Calculated properties

formula	symmetry	case	functional	remark	result	experiment
cubic Ga$_6$NiLa$_2$	Fm-3m	-	SevenNet-0 (machine-learned potential)	-	longitudinal sound velocity v$_l$ (polycrystalline) 4.047 km/s; transverse acoustic velocity v$_T$ in polycrystalline form 1.838 km/s; θ$_D$^el 227.6 K	-
tetragonal PtNb$_2$Ti	P4$_2$/mmc	-	HSE06	-	DOS within ~0.4 eV of E$_F$ 0.553 states/eV per atom	-
cubic CaSrBa$_2$(110)	F-43m	thickness t = 9.9 Å	HSE06	-	electron work function 2.47 eV	-
trigonal HfTi$_2$CN$_2$	P-3m1	-	PET-OMAD-S (machine-learned potential)	-	Hill-averaged shear modulus G$_H$ 169.8 GPa; modulus of elasticity (Hill average) 415.1 GPa; elastic constant C$_{11}$ 470.8 GPa; elastic constant C$_{12}$ 128.7 GPa; elastic constant C$_{13}$ 154.5 GPa; elastic constant C$_{33}$ 427.8 GPa	-
monoclinic Al$_7$Ag$_2$Y$_3$	C2/m	Zn$_{Al}$ (6-fold site), substitution level 1/21	GAM	doubtful: it includes the strain energy of another functional's geometry	energy of substitution 0.27 eV	-
TaW3S2Se6	Pmm2	neutral W-on-S antisite, 24-atom cell	vdW-DF2	-	DOS within ~0.4 eV of E$_F$ 0.127 states/eV per atom	-
rhombohedral AlB$_4$P$_3$Sb$_2$	R3m	-	HSE06	-	absorption edge at α = 10 μm⁻¹ 3.220 eV; power reflection coefficient at 589 nm 28.70 %; refractive index at 589 nm 3.307; imaginary part of the refractive index at 589 nm 0.004; refractive index at 193 nm 2.241; imaginary part of the refractive index at 193 nm 3.451	-
cubic MoKCs$_2$Cl$_6$	Fm-3m	-	DD-r²SCANH	-	maximum local spin moment 2.578 μ_B	-
paraelectric Al$_2$BaO$_4$	-	Br$_{O}$ (5-fold site), 4.17% Br substitution	HSE06	-	calculated largest gap near E$_F$ 3.311 eV; calculated energy gap between occupied and unoccupied states 1.569 eV; net spin magnetic moment per cell 1 μ_B; maximum local spin moment 0.030 μ_B	Al2BaO4 (P63): optical gap 6.5 eV (roughly, at 10 K, by ultraviolet excitation spectroscopy, on a powder)
hexagonal ZnSe	-	Ca$_{Zn}$, substitution level 1/24	PBEsol	-	calculated largest gap near E$_F$ 1.314 eV; calculated energy gap between occupied and unoccupied states 1.314 eV	undoped ZnSe (wurtzite, P63mc): band gap 2.8 eV
Cu2ZnAsS4	I-42m	Te substituting for S, 1 in 16	LDA	-	DOS within ~0.4 eV of E$_F$ 0.380 states/eV per atom	-
orthorhombic CoSi(100)	Pnma	thickness t = 10.6 Å	PBEsol+SOC	-	total magnetic moment per atom 0.27 μB per atom	-
orthorhombic Pb$_4$S$_3$Se	Pmmm	Te$_{Se}$, substitution level 1/4	MACE-MPA-0 (machine-learned potential)	doubtful: it includes the strain energy of another functional's geometry	energy of substitution 0.62 eV	-
tetragonal Zn$_4$Ba$_4$N	I4/mmm	Sr$_{Ba}$, substitution level 1/16	r²SCAN	-	unit cell dimension a 7.894 angstrom; length of lattice vector c 8.650 angstrom; mean dopant–nearest-neighbour distance 2.617 angstrom; relative change in volume per atom -0.865 %	-
rhombohedral Bi$_2$BaB$_2$O$_7$	R32	-	PBEsol	-	V/N 14.3 A^3/atom	-
trigonal InBPSb	P3m1	-	HSE06	-	elastic constant C$_{44}$ 38.82 GPa; Hill-averaged Poisson ratio 0.224; longitudinal sound velocity v$_l$ (polycrystalline) 5.262 km/s; transverse acoustic velocity v$_T$ in polycrystalline form 3.140 km/s; θ$_D$^el 371.4 K	-
monoclinic Sn$_3$Ge$_2$Si$_7$	Cm	neutral V$_{Si}$ (site 3 of 7), 36-atom simulation cell	PBEsol	-	DOS within ~0.4 eV of E$_F$ 0.132 states/eV per atom	-
tetragonal SnHg$_2$GeAs$_4$	I-4	-	PBEsol	-	formation energy per atom 0.02 eV per atom	-
monoclinic VTi$_2$WC$_4$	C2/m	-	PBEsol	-	formation energy per atom -0.65 eV per atom	-
orthorhombic Ti$_2$PbCaO$_6$	Amm2	neutral O$_{i}$, 40-atom simulation cell	PBEsol	-	max. displacement of host atoms 0.775 angstrom	-
cubic UCs$_2$Br$_6$	Fm-3m	-	PBEsol+U	-	total magnetic moment per atom 0.22 μB per atom	-
Al5P3Sb2	Imm2	neutral Al-on-P antisite (site 2 of 2), 50-atom cell, from the pure elements	AM05	doubtful: it includes the strain energy of another functional's geometry	ΔE$_f$ 3.70 eV	-
KFeMo2O8	P-3m1	(10-10) surface, 14.8 Å film	vdW-DF2	doubtful	ionization energy 5.99 eV	-
tetragonal NiRu$_4$Y$_5$	P4/mmm	-	PBEsol	-	calculated energy band gap 0.00 eV	-